monoclinic GaAlO₃ (space group P2₁), uniaxially strained by +0.75% along [100] by GLLB-SC (remark: doubtful) -> hole effective mass (harmonic mean over directions) 4.893 m₀
TiSi5C6 (space group P3m1) by DFT-PBEsol -> average volume per atom 10.8 Å³/atom
trigonal TaNbN₂ (space group P3m1), pressure: 10 GPa by DFT-r2SCAN -> lattice parameter along the a axis 3.102 Å, c 18.10 Å, density ρ 9.974 g cm⁻³, mean nearest-neighbor separation 1.952 Å
B11 TiAg (space group P4/nmm) by DFT-r2SCAN -> lowest optical phonon frequency at Γ (imaginary shown as negative) 92.40 cm-1
GaInO3 (space group R32), +0.75% uniaxial strain along [0001] by DFT-PBEsol -> average volume per atom 11.3 Å³/atom [experiment: unstrained GaInO3 (P63/mmc): volume = 11.42 Å³/atom (diffraction)]
monoclinic Ga₃PAs₂ (space group Cm), Cm configuration by DFT-PBEsol -> density ρ 4.957 g cm⁻³, mean nearest-neighbor separation 2.393 Å, lattice parameter along the a axis 6.839 Å, unit-cell edge length b 11.85 Å, c 6.841 Å, β angle of the conventional unit cell 109.5 deg
YSi2NbO8 (space group I-4), +0.75% biaxial strain in the (100) plane by SevenNet-0+D3(BJ) (machine-learned potential) -> E_strain 1.018 meV/atom, mean biaxial stress (tension positive) 2.123 GPa
boron antimonide, ultrathin sheet by DFT-PBEsol -> electron affinity 4.24 eV
trigonal Ba₂SrTi₃O₉ (space group P-3m1) by DFT-PBEsol -> calculated E_g (direct) 1.919 eV
rhombohedral La₅YO₉ (space group R3) by DFT-r2SCAN -> electron band mass 1.23 m₀
rhombohedral cesium dichloroiodide (space group R-3m) by PBEsol+D3(BJ) -> heat of formation -1.45 eV/atom [experiment: formation enthalpy = -511 kJ/mol, or -1.324 eV/atom (powder, reaction calorimetry with aqueous silver nitrate)]
GaAsP2Se6 (space group P21), +2% biaxial strain in the (100) plane by DFT-PBEsol -> largest Se–ligand distance in the first coordination shell 2.520 Å, out-of-plane strain ε_⊥ for the (100) orientation -0.702 %
cubic lead selenide (space group Fm-3m), using the PbS cell parameters by DFT (LDA) (remark: doubtful: the k-points may have missed a band edge, or a crossing of bands) -> calculated energy band gap 0.35 eV [experiment: unstrained PbSe (halite, Fm-3m): band gap = 0.27 eV]
alpha-germanium telluride (space group R3m), biaxially strained by -1.5% in the (0001) plane by WC -> lowest optical phonon frequency at Γ (imaginary shown as negative) 85.29 cm-1
tetragonal Ba₃ZrHf₂O₉ (space group P4/mmm) by WC (remark: doubtful) -> hole effective mass (harmonic mean over directions) 1.165 m₀
orthorhombic TiTaNbRu₃ (space group Pmm2) by DFT-PBE -> mean density of states in a window of roughly ±0.4 eV centred on E_F 0.790 states/eV per atom
orthorhombic InAl₂As₃ (space group Imm2) by GFN1-xTB (tight binding) -> average volume per atom 22.8 Å³/atom
orthorhombic RuVO₄ (space group Cmmm), (001)-plane biaxial strain: +1%, cell clamped out of plane by TPSS -> mean density of states in a window of roughly ±0.2 eV centred on E_F 0.547 states/eV per atom
monoclinic SnGe₂SiO₈ (space group P2/m), biaxially strained by -0.5% in the (001) plane by MACE-MPA-0 (machine-learned potential) -> E_strain 0.539 meV/atom, mean biaxial stress (tension positive) -1.723 GPa
tetragonal PtFe₃ (space group P4/mmm) by DFT-PBEsol -> mean density of states in a window of roughly ±0.2 eV centred on E_F 0.938 states/eV per atom, average Fermi velocity 2.601 10⁵ m/s, spin polarisation in the vicinity of the Fermi level -58.02 %, maximum site-projected spin moment 2.781 μ_B [experiment: PtFe3 (Pm-3m): ordered moment = 2.7 μB (for Fe)]
tetragonal Hf₃NbO₈ (space group P-4m2) by DFT-PBEsol (remark: doubtful) -> mean density of states in a window of roughly ±0.4 eV centred on E_F 0.260 states/eV per atom
monoclinic MnFeNi₂ (space group C2/m), ε = +2% along [100], all other strain components zero by AM05 (remark: not the ground state) -> mean density of states in a window of roughly ±0.2 eV centred on E_F 1.517 states/eV per atom, average Fermi velocity 2.190 10⁵ m/s, spin polarisation in the vicinity of the Fermi level -0.06 %, maximum site-projected spin moment 2.286 μ_B
niggliite (PtSn), ε = -1.5% along [0001], all other strain components zero by DFT-PBEsol -> mean density of states in a window of roughly ±0.2 eV centred on E_F 0.358 states/eV per atom, average Fermi velocity 10.24 10⁵ m/s, E_strain 4.765 meV/atom, σ_uniaxial (tensile > 0) -5.101 GPa
orthorhombic NbWMo₂S₈ (space group Pmm2), ε = -3% along [010], all other strain components zero by vdW-DF-C09 -> mean density of states in a window of roughly ±0.4 eV centred on E_F 0.239 states/eV per atom
WSnS4 (space group P2/m) by PBE+D3(BJ) -> compression modulus 41 GPa
trigonal silicon carbide (space group P3m1), uniaxially strained by +1% along [0001] by DFT-PBEsol -> hole effective mass (harmonic mean over directions) 0.615 m₀, E_strain 1.729 meV/atom, σ_uniaxial (tensile > 0) 5.324 GPa [experiment: unstrained SiC (6H, P63mc): hole mass = 1 m_e (single overall value)]
trigonal Ga₄N₂PAs (space group P3m1), ε = +2.25% along [0001], all other strain components zero by DFT-PBE -> mean density of states in a window of roughly ±0.2 eV centred on E_F 0.093 states/eV per atom, E_strain 5.248 meV/atom, σ_uniaxial (tensile > 0) 4.313 GPa
TaTiRu2 (space group P4/mmm), +3% shear strain between [110] and [001] by DFT-r2SCAN -> mean nearest-neighbor separation 2.672 Å, min. Ru–1NN distance 2.672 Å, largest Ru–ligand distance in the first coordination shell 2.726 Å
graphite (C) (space group P63/mmc), +1.12% shear strain between [1-100] and [11-20] by rVV10 -> calculated energy band gap 0.00 eV [experiment: unstrained C (graphite, P63/mmc): band gap = 0.0 eV (0 K)]
GeSi5C2 (space group R3m), +2% biaxial strain in the (0001) plane, other dimensions held by PET-OMat-S (machine-learned potential) -> E_strain 7.509 meV/atom, mean biaxial stress (tension positive) 3.882 GPa
trigonal InAl₂N₃ (space group P3m1), ε = +3% along [11-20], all other strain components zero by DFT-PBE (remark: without LO-TO splitting) -> top zone-centre optical mode 741 cm-1
tetragonal CZTS (space group I-42m), [110], [001] shear strain component = +1.5% by PET-OMAD-S (machine-learned potential) -> E_strain 0.575 meV/atom, shear component of the stress tensor 0.616 GPa